DFT results

Al3P2As (Imm2) was studied in r2SCANh+D4, where its computed direct band gap equals 2.405 eV.

When unstrained AlP (F-43m) is measured, the smallest direct gap is 3.6 eV (298 K). Within HSE06 hybrid DFT, AlP (P63mc) (in the AlAs lattice) is found to have a computed direct band gap of 2.910 eV.

Experiment gives LaScO3 (Pnma) a band gap of 6.0 eV (onset of optical conductivity). orthorhombic LaScO3 (Pnma) was studied in vdW-DF, where its computed direct band gap equals 4.012 eV.

Within HSEsol, ordered Hf0.75Ti0.25O2 (P4/mmm) is found to have a computed direct band gap of 2.897 eV.